First-principles data

crystal, space group, system, experimental value, theory, remark, result
monoclinic titanium ditelluride (TiTe2), C2/m, -, -, PBE+D3(BJ), -, "N(E) within ~0.4 eV of E_F 0.487 states/eV per atom; direction-averaged Drude plasma frequency 3.474 eV; product of resistivity and electron mean free path, averaged over directions 20.70 10⁻¹⁶ Ω m²"
monoclinic CrFeB8, P2/m, -, -, DFT-PBE, -, volume per atom 7.3 Å³/atom
Al6As2PSb3, Cm, -, -, DFT-r2SCAN, -, maximum zone-centre vibrational frequency of the computational cell 399.9 cm^-1; mixing energy relative to Al2AsSb and Al2PSb in the R3m structure -0.397 meV per atom
monoclinic Ga2Al3P3As2, Cm, -, -, DFT-PBEsol, -, shortest interatomic distance 2.361 Å
Cr2I3Br3, -, freestanding sheet, -, DFT-PBE, doubtful, E_vac − E_VBM 6.24 eV
tetragonal HfTiN2(1 1 0) slab, P4/mmm, film 8.8 angstroms in thickness, -, DFT-PBEsol, -, ⟨d_NN⟩ 2.101 Å; vertical distance between the film's topmost and bottommost nuclei 6.697 Å; shortest interatomic distance 2.000 Å
hexagonal CaGa2, P6_3/mmc, -, -, DFT-PBE, -, N(E) within ~0.4 eV of E_F 0.162 states/eV per atom
hexagonal Cd3Se2Te(10-10) slab, P6_3mc, film 11.4 angstroms in thickness, -, PBE+D3(BJ), -, EA 4.39 eV
tetragonal beryllium oxide (BeO), P4_2/mnm, "Li_Be defect, 1-in-16 replacement", -, DFT (LDA), "doubtful: the moment doesn't fit the electron count, so bands are partly filled on this k-mesh", net μ_spin per cell 0.569 Bohr magnetons; maximum atom-resolved spin moment 0.077 Bohr magnetons
monoclinic SnGeSb4Te8, C2/m, "freestanding sheet, 1 layer thick", -, rev-vdW-DF2, -, EA 4.38 eV
InSn, I-4m2, -, -, DFT (LDA), -, N(E) within ~0.4 eV of E_F 0.533 states/eV per atom; maximum zone-centre vibrational frequency of the computational cell 138.4 cm^-1
monoclinic TaNbAsP, Pc, "O_As defect, x_O = 25%", -, mBJ, -, calculated HOMO-LUMO energy gap ΔE_HL 0.000 eV
baddeleyite-type titanium dioxide(1 0 0) slab, P2_1/c, film 4.7 angstroms in thickness, TiO2 (TiO2(B)): band gap 3.0 eV (n-type), DFT-PBEsol, -, calculated bandgap 2.42 eV
tetragonal sodium orthovanadate (Na3VO4), I-42m, "Mo_V defect, 1-in-4 doping, with +2.4% equibiaxial strain parallel to (001)", -, DFT-PBEsol, -, a 5.119 Å; cell length c 9.158 Å; average of the 4 shortest interatomic distances from the doping site 1.820 Å; change in cell volume per atom -0.088 %
orthorhombic In3GaAlP5, Imm2, "Se_P defect (site 5 of 5), x_Se = 20%", -, DFT-r2SCAN, -, a 4.045 Å; b 4.087 Å; cell length c 29.86 Å; average of the 4 shortest interatomic distances from the doping site 2.676 Å; change in cell volume per atom 5.300 %
Si6As5P, -, freestanding sheet, -, DFT (LDA), -, ΔE_f -0.02 eV atom⁻¹
rhombohedral LiVO2(11-20) slab, R-3m, film 6.9 angstroms in thickness, -, DFT-PBEsol, -, ⟨d_NN⟩ 1.911 Å; vertical distance between the film's topmost and bottommost nuclei 5.616 Å; shortest interatomic distance 1.859 Å
rhombohedral lanthanum aluminate, R-3c, -, bulk modulus 195.8 GPa (average of Carpenter et al.'s measured elastic constants), SevenNet-0 (machine-learned potential), -, bulk elastic modulus 173 GPa
orthorhombic Th3Rh3AlGa2, Amm2, -, -, DFT-r2SCAN, -, ΔE_f -0.96 eV atom⁻¹
zinc-blende ZnSe(1 1 0) slab, F-43m, film 8.1 angstroms in thickness, "surface energy 0.6 J/m² ((110) face, fracture energy, fracture experiments)", PET-OMAD-S (machine-learned potential), -, surface energy σ 0.39 J m⁻²
cubic Hf3TiN4, Pm-3m, "neutral V_N defect (next to 4 Hf and 2 Ti), supercell size: 32 atoms, reference: pure elements", -, SevenNet-l3i5 (machine-learned potential), -, formation energy E_f 2.84 eV
tetragonal Fe2SeTe, P4mm, -, -, DFT (LDA), -, magnetic moment 0.87 μ_B/atom
rock-salt TaC, Fm-3m, "(110) surface, 4.7 Å film", -, optB88-vdW, -, N(E) within ~0.2 eV of E_F 0.700 states/eV per atom
α-quartz silica(0001) slab, -, film 7.4 angstroms in thickness, "SiO2 (quartz, P3121): mean surface energy 0.78 J/m² (powder)", Vashishta (force field), -, surface energy σ 0.35 J m⁻²
orthorhombic Ga5AsSb4(1 0 0) slab, Imm2, film 6.5 angstroms in thickness, -, DFT-PBE, -, E_vac − E_VBM 4.67 eV
ZrTiInN, P-6m2, -, -, DFT-PBE, -, bulk elastic modulus 133 GPa
ZrRu2, P63/mmc, "(10-10) surface, 8.9 Å film", -, SevenNet-0 (machine-learned potential), -, surface energy σ 2.00 J m⁻²
spinel MgRh2O4, -, "In_Mg defect, 1-in-8 replacement", -, SevenNet-0 (machine-learned potential), -, ΔE_sub 2.55 eV
trigonal Ba2SrTi3O9, P3m1, -, -, PBE+U, -, calculated largest energy gap near the Fermi level 2.700 eV; calculated HOMO-LUMO energy gap ΔE_HL 2.700 eV
WSSe, -, "Br_Se defect in a sheet, 1-in-12 replacement", -, DFT (LDA), doubtful, work function φ 4.39 eV
TiNbN2, P-6m2, "(11-20) surface, 7.4 Å film", -, PW91, doubtful: it includes the strain energy of another functional's geometry, surface energy σ 2.78 J m⁻²
alpha-molybdenum disilicide(1 0 0) slab, I4/mmm, film 6.4 angstroms in thickness, -, DFT-PBEsol, -, surface energy σ 2.96 J m⁻²